Computed values

Crystal  Space group  Case  Method  Remark  Result  observed
Ca2PtPd  Fm-3m  (110) surface, 9.7 Å film  HSEsol  doubtful: it includes the strain energy of another functional's geometry  surface energy σ 0.87 J/m^2  -
tetragonal Mg$_2$Zn$_2$Al  P4/mbm  (100)-oriented surface, 13.2 Å film  HSEsol  doubtful: it includes the strain energy of another functional's geometry  surface energy σ 1.07 J/m^2  -
orthorhombic Cu$_2$GeS$_2$Te  Imm2  (100)-oriented surface, 7.8 Å film  hybrid DFT (HSE06)  -  calculated smallest valence-to-conduction band gap at the same k-point 1.163 eV  -
trigonal Sb$_3$Te$_2$S  P$\bar{3}$m1  neutral missing Sb atom ($\mathrm{v_{Sb}}$) (site 2 of 3), 48-atom cell  HSE06+D3(BJ)  -  calculated gap between the highest occupied and lowest unoccupied levels 0.000 eV  -
rhombohedral Hf$_3$RhS$_6$  R$\bar{3}$  (11$\bar{2}$0)-oriented surface, 6.1 Å film  hybrid DFT (HSE06)  -  electronic DOS in a window of about ±0.2 eV centered on the Fermi energy 0.280 states/eV per atom  -
trigonal In$_6$Ga$_2$P$_2$As$_5$Te  P3m1  far pair  SG4  doubtful: it includes the strain energy of another functional's geometry  energy of the pair relative to the two isolated defects 0.260 eV  -
Hf6CuAs2  P31m  neutral Hf vacancy (11-fold site), 27-atom cell  HLE17  -  electronic DOS in a window of about ±0.4 eV centered on the Fermi energy 0.904 states/eV per atom  -
tetragonal V$_2$Pt$_9$Ag  P4/mmm  Ni incorporated on the Pt sublattice ($\mathrm{Ni_{Pt}}$) (site 1 of 4), 1 in 18  DFT (r2SCAN)  -  ΔE$_{sub}$ 0.35 eV  -
triclinic Ag$_2$AlGaCl$_2$Br$_6$  P1  -  hybrid DFT (HSE06)  -  formation energy -1.05 eV/atom  -
CaC6  P63/mmc  -  DFT (r2SCAN)  -  electronic DOS in a window of about ±0.4 eV centered on the Fermi energy 0.202 states/eV per atom  -
tetragonal Sr$_3$Sc$_2$Cu$_2$O$_5$Se$_2$  I4/mmm  S incorporated on the Se sublattice ($\mathrm{S_{Se}}$), 1 in 4  hybrid DFT (HSE06)  -  calculated widest band gap in the vicinity of the Fermi level 2.884 eV; calculated gap between the highest occupied and lowest unoccupied levels 2.884 eV  undoped Sr3Sc2Cu2O5Se2 (I4/mmm): band gap 2.9 eV
rhombohedral BaIrIn$_2$  R3m  Sn incorporated on the In sublattice ($\mathrm{Sn_{In}}$) (site 2 of 2), 1 in 16  hybrid DFT (HSE06)  -  ΔE$_{sub}$ -0.42 eV  -